Simulation summary

1. hcp Ni in P6$_3$/mmc, (11$\bar{2}$0) slab, 7.5 Å film: GGA-PBEsol work function 4.6 eV [experiment: Ni (fcc, Fm-3m): work function = 5.15 eV]
2. orthorhombic Hg$_2$Zn$_3$SeTe$_4$ in Imm2: DFT-LDA formation energy -0.3 eV per atom
3. trigonal ordered InP$_{0.5}$Sb$_{0.5}$ in P3m1, Hg incorporated on the In sublattice ($\mathrm{Hg_{In}}$) (next to 3 P and 1 Sb), 1 in 18: GGA-PBEsol lattice constant a 4.341 Å, lattice constant c 7.267 Å, mean distance from the doped site to its 4 nearest neighbours 2.651 Å, change in volume per atom -0.588 %
4. LaMo6S8 in R-3, neutral La-on-Mo antisite, 30-atom cell: vdW-DF-C09 density of states within about 0.4 eV of the Fermi level 0.254 states/eV per atom
5. orthorhombic NaLaZr$_2$O$_6$ in Cmmm: MACE-MPA-0 (machine-learned potential) formation energy -3.2 eV per atom
6. brucite-type CdH$_2$O$_2$, ultrathin sheet, 3 layers: HSE06@PBE calculated smallest direct gap 3.560 eV
7. α-Gd, (0001) slab, 8.7 Å film: r²SCAN (remark: doubtful) density of states within about 0.2 eV of the Fermi level 1.177 states/eV per atom, spin polarisation near the Fermi level 46.57 %
8. tetragonal RhNiAs in P4/nmm, (100) slab, 5.3 Å film: GGA-PBEsol (remark: doubtful) density of states within about 0.2 eV of the Fermi level 0.675 states/eV per atom
9. monoclinic TiS$_3$ in P2$_1$/m, ultrathin sheet, 1 layer: r²SCAN+D3(BJ) mean distance to the nearest neighbour 2.242 Å, height between the outermost atoms 5.662 Å, lattice constant a 3.399 Å, lattice constant b 4.994 Å
10. NbMoN2 in P-6m2, neutral Nb vacancy, 36-atom cell, from the pure elements: GGA-PBEsol formation energy 0.7 eV
11. ZnSiN2 in P3m1, (11-20) surface, 9.2 Å film: SevenNet-l3i5 (machine-learned potential) surface energy 0.9 J/m²
12. hexagonal ordered WS$_{0.5}$Se$_{1.5}$ in P$\bar{6}$m2, neutral interstitial F atom ($\mathrm{F_{i}}$), 36-atom cell, from the pure elements: DFT-LDA (remark: doubtful: it includes the strain energy of another functional's geometry) formation energy 0.1 eV
13. CdZn3O4 in P3m1, (11-20) surface, 8.4 Å film: GGA-PBE ionization potential 5.8 eV
14. β-SiC, (110) slab, 9.3 Å film, hydrogen-capped: HSE ionization potential 5.7 eV
15. chalcopyrite AgGaSe$_2$, (110) slab, 6.3 Å film: vdW-DF2 electron affinity 4.5 eV
16. B20 RhGe in P213: r²SCAN (remark: doubtful) density of states within about 0.4 eV of the Fermi level 0.272 states/eV per atom
17. orthorhombic CdP$_2$ in Pna2$_1$: r²SCAN calculated band gap 1.6 eV [experiment: CdP2 (P43212): band gap = 2.06 eV (single crystal, 300 K)]
18. monoclinic Hf$_3$S$_5$Se in Cm, ultrathin sheet, 1 layer: PBE+D3(BJ) electron affinity 5.1 eV
19. cubic ordered Al$_{0.75}$In$_{0.25}$Sb in P$\bar{4}$3m, P incorporated on the Sb sublattice ($\mathrm{P_{Sb}}$), 1 in 16: MACE-MPA-0 (machine-learned potential) substitution energy -0.5 eV
20. trigonal MnNbP$_2$ in P$\bar{3}$m1, (10$\bar{1}$0) slab, 8.6 Å film: GGA-PBE net magnetic moment 0.7 μB per atom
21. trigonal Mg$_3$ICl$_5$ in P31m, neutral Mg-on-Cl antisite defect ($\mathrm{Mg_{Cl}}$) (site 1 of 2), 27-atom cell: HSE calculated widest gap near the Fermi level 2.107 eV, calculated gap between filled and empty levels 1.240 eV, net spin moment of the cell 1 μB, largest spin moment on one atom 0.060 μB
22. InAl2PAs2 in I-4m2: PET-MAD-S 1.6 (machine-learned potential) lowest optical phonon at the zone centre (negative if imaginary) 71.18 cm⁻¹
23. rhombohedral TlAuP$_2$ in R3m, (11$\bar{2}$0) slab, 4.0 Å film: GGA-PBEsol calculated band gap 0.0 eV
24. monoclinic GeSi$_2$N$_4$ in P2$_1$/m, Sb incorporated on the Ge sublattice ($\mathrm{Sb_{Ge}}$), 1 in 4: GGA-PBEsol net spin moment of the cell 0.962 μB, largest spin moment on one atom 0.166 μB